First-principles data

Sc2GaAlTe6 in Pmn21, interstitial H / the study of a defect (r2SCAN, against HSE06's band edges) / defect formation enthalpy at mid-gap EF under the growth conditions most favourable to the defect 1.62 eV
Ni6GeSi2 in P-62m, interstitial H / r2SCAN / H binding energy (one added atom) -0.57 eV / relaxation volume of one H interstitial 4.6 Å^3 / change in total magnetic moment of the cell on adding one H atom 0.00 Bohr magnetons
ThHfN2(10-17) in R-3m / r2SCAN / work function 2.4 eV
MgAl2SnN4(010) in Pc / r2SCAN / IP 5.2 eV
Mg3ZnO4 in R-3m / a hybrid's calculation of manganese's light (HSE06 ΔSCF on r2SCAN+U's structure, scaled to measurement) / Eem(Mn²⁺) 1.71 eV
Gd2CrO6(110) in C2/c, on: anion / r2SCAN / ΔE_H* (anion site) -1.17 eV
NaCa3IrO6 in R-3c / r2SCAN / ρ 5.23 g/cc / energy relative to the most stable decomposition products -3 meV per atom / E_coh 5.21 eV/atom
KSiTe in Fm-3 / derived from HSE06, and from the study of doping limits (r2SCAN+rVV10, against HSE06's band edges) / width of the Fermi-level window between the doping limits 1.47 eV
Ti3C in P-3m1 / PBEsol / volume per atom 14 Å^3/atom
BaCu2O4 in P4/mnc / r2SCAN+U / volume per atom 16 Å^3/atom
Ta19Pt3Zn8(201) in Cm / r2SCAN / surface formation energy 2.4 J/m^2
MgIn2S4 in Imma / r2SCAN+rVV10 / formation energy -1.1 eV/atom
ReCoB(013) in Pnma, spin polarization neglected / r2SCAN / surface formation energy 3.1 J/m^2
Y3GaO6 in Cmc2_1 / HSE06 / calculated band gap 5.5 eV; vs experiment: band gap 5.49 eV (powder, UV-visible absorption)
Hf2HgPbN in P3m1 / r2SCAN / volume per atom 19 Å^3/atom
Mg12GeAs3N4 in Im-3m / r2SCAN / ρ 3.58 g/cc / energy relative to the most stable decomposition products 39 meV per atom / E_coh 3.39 eV/atom / electronic density of states at the Fermi level N(EF) 0.31 per eV per atom
GdVO4 in Ia-3d / HSE06 / calculated minimum direct energy gap 4.08 eV
TiTaFe4Al2H in Pmmm / r2SCAN / modulus of rigidity 149 GPa / E 365 GPa
CsCl-type HfPd(211) / r2SCAN / surface formation energy 1.7 J/m^2
AlSbO4 in P2_12_12 / r2SCAN+rVV10 / bulk modulus K 227 GPa
Mn15FeV4N20 in P4/m / r2SCAN / formation energy -0.7 eV/atom
HfW4C5(0001) in P6_3/mmc / r2SCAN / surface formation energy 4.1 J/m^2
K3NaIr8Zn4Ge8 in P4mm / r2SCAN+rVV10 / bulk modulus K 51 GPa
Pd3Cu21Ag2Au10 in C2/m / PBEsol / modulus of rigidity 47 GPa / E 128 GPa